Crystal, Space group, Case, experiment, Method, Remark, Result
monoclinic In6N5As, Cm, "neutral H at an interstitial site, 36-atom supercell, referenced to the pure elements", -, optB88-vdW, doubtful: it includes the strain energy of another functional's geometry, energy of formation 0.55 eV
Ru6V5Mg, -, "(001) thin film, ~13 Å thick ({110} of the parent cubic lattice), outermost Ru replaced by Os", -, r2SCAN meta-GGA, -, density of electronic states g(E) within roughly 0.2 eV on either side of the Fermi level 0.723 states/eV per atom
Ta2RuRhCo2Al2, P-4m2, -, -, SCAN+rVV10, -, density of electronic states g(E) within roughly 0.4 eV on either side of the Fermi level 0.314 states/eV per atom; spin polarization near E_F 96.56 %; largest single-site spin moment (m_max) 1.457 μB
IrTiSc, -, "(001) thin film, ~8 Å thick, indexed on the ordered crystal's axes", -, HSEsol, -, theoretical energy gap 0.00 eV
orthorhombic PdRb2Br3I, Amm2, -, -, DFT (PBEsol), doubtful, m_h* (harmonic average over directions) 2.238 m0
rhombohedral FeCuSb, R3m, "(11-20)-oriented surface, film 6.1 angstroms in thickness", -, HSE06 hybrid DFT, "doubtful: the cells may differ in a second way, such as a distortion that only some of them made, so their differences needn't come from the stated change", electron work function 4.67 eV
tetragonal Pt4IrSc5, P4/mmm, "(101)-oriented surface, film 12.8 angstroms in thickness", -, r2SCAN+SOC, doubtful: it includes the strain energy of another functional's geometry, E_surf 1.97 J m⁻²
α-cristobalite germanium(IV) oxide, P4_12_12, "(001)-oriented surface, film 7.2 angstroms in thickness", -, HSE06 hybrid DFT, -, E_vac − E_CBM 5.19 eV
tetragonal PuSbTe, P4/nmm, "(100)-oriented surface, film 6.4 angstroms in thickness", -, DFT (PBEsol), -, mean distance to the closest neighbouring atom 3.037 angstrom; extent of the slab's atomic coordinates along the surface normal 4.347 angstrom; minimum interatomic distance 2.995 angstrom
antiperovskite Co3MgC, -, "Cu at the Mg position, Cu doping level: 25%", -, r2SCAN meta-GGA, "doubtful: the cells may be in different spin or electronic states, so their differences needn't come from the stated change", density of electronic states g(E) within roughly 0.4 eV on either side of the Fermi level 0.788 states/eV per atom; spin polarization near E_F -58.19 %; net spin magnetic moment per cell 16.2 μB; largest single-site spin moment (m_max) 1.413 μB
monoclinic VNbO5, P2_1/m, -, -, HSE06 hybrid DFT, -, average volume per atom 13.1 Å3/atom
orthorhombic Cu3Y3CdMg2, Amm2, -, -, PET-MAD-S 1.6 (machine-learned potential), -, formation energy -0.27 eV per atom
monoclinic dibarium germanate, P2_1/m, -, -, HSE06 hybrid DFT, -, average volume per atom 18.2 Å3/atom
tetragonal AgNiSrGe, P4/nmm, "(100)-oriented surface, film 5.9 angstroms in thickness", -, PET-OMat-S (machine-learned potential), -, E_surf 0.60 J m⁻²
trigonal ordered Rb0.5Na0.5PbAs, P3m1, "(11-20)-oriented surface, film 10.7 angstroms in thickness", -, HISS, -, E_vac − E_CBM 2.97 eV
monoclinic Sr4PSbCl2, P2/m, -, -, TM, -, formation energy -1.66 eV per atom
Mg2ScZn, P4mm, "Cd substituting for Zn, 1 in 8", -, BEEF-vdW, -, density of electronic states g(E) within roughly 0.4 eV on either side of the Fermi level 0.720 states/eV per atom
rhombohedral NbZr2HfN4, R3m, "(11-20)-oriented surface, film 4.8 angstroms in thickness", -, HSE06 hybrid DFT, -, density of electronic states g(E) within roughly 0.2 eV on either side of the Fermi level 0.350 states/eV per atom
YGa6, P4/nbm, -, volume 19.07 Å³/atom (diffraction), DFT (PBEsol), -, average volume per atom 18.4 Å3/atom
PtZn8, I4/mmm, -, -, HISS, -, average volume per atom 14.3 Å3/atom
orthorhombic Hg2MgS3, Imm2, "(010)-oriented surface, film 6.1 angstroms in thickness", -, HSE06 hybrid DFT, -, theoretical direct band gap 2.486 eV
Hf5Ru6Sn, Immm, -, -, DFT (PBEsol), -, density of electronic states g(E) within roughly 0.4 eV on either side of the Fermi level 0.220 states/eV per atom
tetragonal TiCeGe, P4/nmm, "(001)-oriented surface, film 15.5 angstroms in thickness", -, DFT-LDA, -, density of electronic states g(E) within roughly 0.2 eV on either side of the Fermi level 2.909 states/eV per atom; spin polarization near E_F 24.90 %; largest single-site spin moment (m_max) 0.612 μB
Ru2RhAl3, P-3m1, "neutral Rh vacancy, 36-atom cell, from the pure elements", -, TM, doubtful: it includes the strain energy of another functional's geometry, energy of formation 3.09 eV
rhombohedral VP2S6, R3, -, -, r2SCAN+D3(BJ), -, magnetization M 0.11 μB/atom
zinc molybdenum oxide, -, freestanding sheet, -, DFT-LDA, -, E_vac − E_CBM 4.99 eV
Y4ZnN3, P63/mmc, -, -, vdW-DF3-opt2, -, density of electronic states g(E) within roughly 0.4 eV on either side of the Fermi level 0.438 states/eV per atom
triclinic CuCs3F6, P-1, -, -, r2SCAN meta-GGA, -, largest single-site spin moment (m_max) 1.224 μB
monoclinic ordered Mg0.5Cd0.5S0.25Te0.75, C2, "As at the Te position (site 2 of 2), substitution level 1/12", -, HSE06 hybrid DFT, -, theoretical largest eigenvalue gap in the neighborhood of the Fermi level 1.123 eV; theoretical HOMO-LUMO gap 0.804 eV; net spin magnetic moment per cell 1 μB; largest single-site spin moment (m_max) 0.453 μB
monoclinic BaI2O6, C2/c, "(010)-oriented surface, film 7.9 angstroms in thickness", -, HSE06 hybrid DFT, -, theoretical direct band gap 5.038 eV
tetragonal AuCs5O2Se, P4/mmm, -, -, r2SCAN meta-GGA, -, lattice parameter a 5.900 angstrom; c 9.697 angstrom
orthorhombic CrZr2N3, Immm, -, -, r2SCAN+rVV10, -, density of electronic states g(E) within roughly 0.2 eV on either side of the Fermi level 0.257 states/eV per atom; spin polarization near E_F -3.44 %; largest single-site spin moment (m_max) 2.736 μB